Computed values

We ran HSE06@PBE on periclase (MgO) (uniaxial [001] strain of -1.6%) and found that its calculated Eg is 6.58 eV. As measured, unstrained MgO (NaCl type, Fm-3m) has a band gap of 8.0 eV.
We ran DFT (PBEsol) on ZnO (F-43m) and found that its arithmetic mean of the Voigt and Reuss shear moduli is 38.82 GPa, its E_Hill is 107.0 GPa, its single-crystal elastic constant C11 is 171.9 GPa, its single-crystal elastic constant C12 is 134.4 GPa and its single-crystal elastic constant C44 is 62.93 GPa. Experimentally, ZnO (P63mc) has a shear modulus of 44.2 GPa and a Young's modulus of 123 GPa (298 K, isotropic average from single-crystal elastic constants).
We ran PET-OMAD-S (machine-learned potential) on hcp Y (P63/mmc) and found that its arithmetic mean of the Voigt and Reuss shear moduli is 21.50 GPa, its E_Hill is 53.83 GPa, its single-crystal elastic constant C11 is 64.48 GPa, its single-crystal elastic constant C12 is 19.66 GPa, its single-crystal elastic constant C13 is 23.06 GPa and its single-crystal elastic constant C33 is 64.74 GPa. In experiments on it, the shear modulus is 25 GPa (polycrystal, 298 K), the Young's modulus is 66 GPa, the C11 is 77.9 GPa, the C12 is 28.5 GPa (hexagonal, single crystal, 298 K, adiabatic), the C13 is 21 GPa (hcp, single crystal, 300 K) and the C33 is 76.9 GPa (295 K, measured values compiled by Hearmon).
We ran MS2 on BaAlGeH (P3m1) (at a pressure of 4 GPa) and found that its calculated minimum direct band gap is 1.371 eV.
We ran DFT (PBEsol) on Ti₂HfC₃ (I4/mmm) and found that its E_f is -0.90 eV/atom.
We ran DFT (LDA) on Ca₃SbCl₃ (Pm3̄m) and found that its E_f is -2.05 eV/atom.
When Sc2InAlN4 (R-3m) is calculated with PET-OMAD-S (machine-learned potential), the arithmetic mean of the Voigt and Reuss shear moduli is 116.0 GPa, the E_Hill is 292.7 GPa, the single-crystal elastic constant C11 is 385.0 GPa, the single-crystal elastic constant C12 is 125.8 GPa, the single-crystal elastic constant C13 is 102.3 GPa and the single-crystal elastic constant C33 is 409.4 GPa.
When TiNbCo₆ (P6̄m2) is calculated with DFT (r2SCAN), the compression modulus is 247 GPa.
When zincblende GaAs (F4̄3m) (biaxially strained by -1.5% in the (111) plane) is calculated with WC, the hole effective mass mh* harmonically averaged over directions is 0.074 m_e. In the lab, unstrained GaAs (F-43m) shows a hole mass of 0.51 m_e (300 K).
We ran DFT (PBEsol) on TiHfCN (P4/mmm) and found that its compression modulus is 272 GPa.
We ran DFT (PBEsol) on Al₃PSb₂ (P3m1) and found that its calculated Eg is 0.27 eV.
When GaAl₂P₂As (I4̄m2) is calculated with DFT (PBEsol), the single-crystal elastic constant C13 is 59.96 GPa, the single-crystal elastic constant C33 is 122.9 GPa, the single-crystal elastic constant C44 is 57.81 GPa, the Poisson's ratio from the Hill-averaged bulk and shear moduli is 0.264, the theoretical Vickers hardness (Hv, empirical model) is 6.854 GPa and the polycrystalline longitudinal sound velocity is 6.439 km s⁻¹.
When tetragonal rutile SnO₂ (starting from orthorhombic Pnnm) is calculated with MS2 (remark: doubtful: it includes the strain energy of another functional's geometry), the E_f is -1.79 eV/atom. Experiment gives it a formation enthalpy of -138.8 kcal/mol (rutile).
When wurtzite InN (P6₃mc) (biaxially strained by +2.4% in the (0001) plane) is calculated with DFT (PBEsol), the arithmetic mean of the Voigt and Reuss shear moduli is 54.27 GPa, the E_Hill is 141.1 GPa, the single-crystal elastic constant C11 is 197.9 GPa, the single-crystal elastic constant C12 is 86.68 GPa, the single-crystal elastic constant C13 is 77.84 GPa and the single-crystal elastic constant C33 is 180.9 GPa. Experiment gives InN (P63mc) a C11 of 225 GPa (film, grazing-incidence inelastic x-ray scattering), a C13 of 108 GPa (film, grazing-incidence inelastic x-ray scattering) and a C33 of 265 GPa (film, grazing-incidence inelastic x-ray scattering). Experiment gives unstrained InN (P63mc) a C12 of 104 GPa (298 K).
We ran DFT (LDA) on Al3Ag (P4/mmm) and found that its average DOS within approximately ±0.2 eV of the Fermi level is 0.336 states/eV per atom.
We ran DFT (PBEsol) on Mg₂La (Fd3̄m) and found that its resistivity ρ at 300 K is 63.7 micro-ohm cm.